Co2Fe3Ni3 intermetallic (P4mm, no. 99)
functional: DFT (PBEsol)
atomic volume: 10.7 A^3/atom

TiNb3Al8 intermetallic (Cm, no. 8)
functional: MACE-MPA-0 (machine-learned potential)
atomic volume: 16.0 A^3/atom

Sr2AuBi intermetallic (Fm-3m, no. 225)
functional: PET-OMAD-S (machine-learned potential)
atomic volume: 30.2 A^3/atom

PbBrI (P-62m, no. 189)
functional: r²SCAN-L
atomic volume: 32.7 A^3/atom

vanadium molybdenum silicide V3Mo3Si2 (R32, no. 155)
functional: r²SCAN+D3(BJ)
atomic volume: 13.4 A^3/atom

Y4P2TeSe (C2/m, no. 12)
functional: r2SCAN meta-GGA
atomic volume: 24.8 A^3/atom

Ti4TaRu3Cu2 intermetallic (R3m, no. 160)
functional: r2SCAN meta-GGA
atomic volume: 14.6 A^3/atom

lutetium scandium iridium oxide Lu5ScIrO12 (P1, no. 1)
functional: r2SCAN meta-GGA
atomic volume: 12.5 A^3/atom

CaCd3O2S2 (Pmm2)
functional: DFT (PBEsol)
atomic volume: 17.5 A^3/atom

lead ruthenium oxide PbRuO3 (P21/m, no. 11)
functional: r²SCAN+D3(BJ)
atomic volume: 13.1 A^3/atom

vanadium oxide VO2 (Cmcm, no. 63)
functional: DFT (PBEsol)
atomic volume: 11.5 A^3/atom
experimental value: VO2 (P21/c): volume 9.79 Å³/atom (diffraction)

chromium sulfide CrS2 (R3m, no. 160)
functional: HSE06+D3
atomic volume: 15.8 A^3/atom

La3Pt4ZnCd3 (Cm)
functional: DFT (PBEsol)
atomic volume: 21.7 A^3/atom

potassium sodium palladium arsenide KNaPdAs2 (Cmcm, no. 63)
functional: DFT (PBEsol)
atomic volume: 24.0 A^3/atom

scandium indium oxide Sc4In2O (I4/mmm, no. 139)
functional: SevenNet-0 (machine-learned potential)
remark: doubtful: it relaxed to a cell whose proportions differ from the given one's by over 8%
atomic volume: 21.3 A^3/atom

GaAl5P4Sb2 (Cm, no. 8)
functional: optPBE-vdW
atomic volume: 24.0 A^3/atom

potassium zinc phosphide KZnP (P-6m2, no. 187)
functional: DFT-LDA
atomic volume: 23.0 A^3/atom
experimental value: KZnP (P63/mmc): volume 24.48 Å³/atom (diffraction)

Si2Te (Cmcm, no. 63)
functional: rVV10
atomic volume: 26.4 A^3/atom

Hf2Zr4PtAu3Ni2Al6 (Cm)
functional: HSE06 hybrid DFT
atomic volume: 17.4 A^3/atom

rubidium zirconium bromide Rb2ZrBr6 (Fm-3m, no. 225)
functional: r²SCAN+rVV10
atomic volume: 33.0 A^3/atom

lanthanum cobalt nickel oxide La4CoNi3O10 (P-1, no. 2)
functional: MACE-MPA-0 (machine-learned potential)
atomic volume: 13.4 A^3/atom

K2SCl6 (C2/m, no. 12)
functional: mBEEF
atomic volume: 26.6 A^3/atom

Pb6SeS3Te2 (C2, no. 5)
functional: DFT (PBEsol)
atomic volume: 28.7 A^3/atom

Au3Ag2In2 intermetallic (P-1, no. 2)
functional: DFT (PBEsol)
remark: doubtful: it relaxed to a cell whose proportions differ from the given one's by over 8%
atomic volume: 18.1 A^3/atom